## rocksalt cesium chloride (Fm3̄m, cubic)
r2SCAN+D4 results
total (electronic + ionic) dielectric constant: 5.3
measured: CsCl (Pm-3m): static permittivity = 7.2

## Co1 F6 Ti1 (Fm3̄m, cubic), (001) in-plane biaxial strain of -1.5%
r2SCAN results
remark: not the ground state
net magnetization: 0.38 μB per atom

## Fe1 Mn2 Pt1 Zn4 (Pmmm, orthorhombic), ε_[100] = -1%, uniaxial
PBEsol results
volume: 13.0 Å^3/atom

## B2 Ga2 W1 (Imm2, orthorhombic)
PBE results
volume: 12.9 Å^3/atom

## zincblende Si₀.₅Ge₀.₅ (F4̄3m, cubic)
GFN1-xTB (tight binding) results
Hill shear modulus: 38.74 GPa
Hill Young's modulus EH: 99.38 GPa
structural energy difference relative to the P6̄m2 form: 1.70 meV atom⁻¹
Poisson's ratio (Voigt–Reuss–Hill average): 0.283
HV (empirical estimate): 5.849 GPa

## scandium niobate (P4̄m2, tetragonal), pressurized to 9 GPa
PET-OMat-S (machine-learned potential) results
remark: without LO-TO splitting
highest optical phonon frequency at Γ: 665 cm^-1

## trigonal Te (P3121), +1% uniaxial strain along [11-20]
PBE+D3 results
volume: 34.0 Å^3/atom
measured: unstrained Te (P3121): volume = 33.94 Å³/atom (diffraction)

## S10 Ta3 V1 (Pm, monoclinic)
LAK results
electron effective mass: 1.96 m_0